DFT results

| Crystal | Symmetry | Case | Functional | Remark | Result | experimental value |
|---|---|---|---|---|---|---|
| rhombohedral CoPdPt2 | R-3m | - | r²SCAN | - | density 16.14 g/cm³; energy above competing phases 31 meV/atom; cohesive energy 5.15 eV/atom; states at Fermi level 0.82 per eV per atom | - |
| orthorhombic Al4As7In4Sb | P222_1 | - | r2SCAN+rVV10 | - | volume 25.9 Å³ per atom | - |
| hexagonal LaO3Tl | P6_3cm | - | r²SCAN | - | bulk modulus 124 GPa | - |
| (310)-oriented tetragonal KLi2Te4V surface | I-42m | - | r2SCAN+rVV10 | perhaps lowered by a distortion | surface energy 0.29 J/m² | - |
| rhombohedral Ba2O6TiZr | R-3m | - | HSE | - | energy of formation -3.31 eV per atom | - |
| monoclinic H2O4SiSr | Cc | - | derived from a search for surface states (r2SCAN) | - | share of the crystal's semilocal gap that the face keeps 88 % | - |
| BaSb2Te4 | P63mc | - | r2SCAN+rVV10 | - | computed band gap 0.60 eV | - |
| ThB4O8 | C2/m | - | HSE | - | computed least direct gap 5.94 eV; density 5.65 g/cm³; energy above competing phases 26 meV/atom | - |
| (10-13)-oriented trigonal C2CuNb3S2 surface | P3m1 | - | r²SCAN | - | surface energy 1.38 J/m² | - |
| c-AsB | - | H interstitial (H(i)) | the study of a defect (r2SCAN, against HSE06's band edges) | - | defect's formation energy in mid-gap, under the growth that favours it 3.05 eV | - |
| tetragonal Br2P3Zn | I-42d | - | r²SCAN | - | net moment 0.00 μB per atom | - |
| (109)-oriented tetragonal Ir4Mn3Os2 surface | I4/mmm | - | r²SCAN | - | surface energy 2.46 J/m² | - |
| monoclinic Ir3Pt7Rb2Si5 | C2 | - | GGA-PBEsol | - | shear modulus 29 GPa; Young's modulus 83 GPa | - |
| rhombohedral Cu4Pd4PtZn | R3m | - | RPBE | relaxed again to a volume 11% larger than its try's | adsorption energy of H by RPBE -0.39 eV | - |
| orthorhombic AlCoRuSi | Pmmm | - | r²SCAN | - | bulk modulus 228 GPa | - |
| (100)-oriented monoclinic Ca4Ga3O10Sc surface | P2_1/c | - | r²SCAN | - | surface energy 1.30 J/m² | - |
| corundum-type Mg4O9Ta2 | P-3c1 | wavelength: 653 | HSE06 with independent particles | - | absorption coefficient at 653 nm on HSE06's bands 0 per μm; electronic permittivity by independent particles on HSE06's bands 3.49; Abbe number on HSE06's bands 47.2 | - |
| (001)-oriented tetragonal Mg2O4Pb surface | P4_122 | - | r²SCAN | may be polar | surface energy 1.41 J/m² | - |
| monoclinic C9U4Zr5 | C2/m | - | r²SCAN | - | shear modulus 123 GPa; Young's modulus 300 GPa | - |
| monoclinic Ga7N8Sc | Cm | - | DD-RSH-CAM with spin-orbit coupling | - | computed band gap 3.76 eV | - |
| WN2 | P6422 | - | HSE | - | volume 20.6 Å³ per atom | WN2 (R-3m): volume = 13.18 Å³/atom (diffraction) |
| Be4GeAs4 | P-43m | - | r²SCAN | - | net moment 0.00 μB per atom | - |
| HfB2O5 | P21/c | - | r²SCAN | - | electronic permittivity by r2SCAN 3.78 | - |
| trigonal Bi8CaK3Ni6Sc6Se3Y3 | P3m1 | - | r2SCAN+rVV10, for its lowest face | - | surface energy 0.22 J/m²; work function 2.77 eV | - |
| hexagonal N2NaRe | P6_3/mmc | - | HSE | - | computed band gap 0.69 eV | - |
| Be3Rh2I12 | P622 | - | r²SCAN | - | net moment 0.00 μB per atom | - |
| rhombohedral NbTe2 | R-3c | - | r2SCAN+D4 | - | volume 28.9 Å³ per atom | NbTe2 (C2/m): volume = 26.20 Å³/atom (diffraction) |
| tetragonal Hg4MgS4Se | I-4 | - | r²SCAN | - | computed least direct gap 0.47 eV | - |
| Mg24IrN15 | R-3 | (40-41) surface | r²SCAN | - | ionization potential 2.97 eV | - |
| Sn3Ge19Si4 | P1 | - | r2SCAN+rVV10 | - | density 4.95 g/cm³; energy above competing phases 48 meV/atom; cohesive energy 4.06 eV/atom | - |
| (110)-oriented tetragonal Cu2HgO4 surface | I4_1/a | - | r2SCAN+U+rVV10 | may be polar | surface energy 1.47 J/m² | - |
| tetragonal AuCsIn4RbTl2 | P4/nmm | - | r2SCAN+rVV10 | - | mean surface energy of the equilibrium shape 0.28 J/m²; share of the equilibrium shape on its main form of face 57 %; flatness of the equilibrium shape 2.71; elongation of the equilibrium shape 1; sphericity of the equilibrium shape 0.77; formation energy of a 5 nm particle -0.141 eV per atom | - |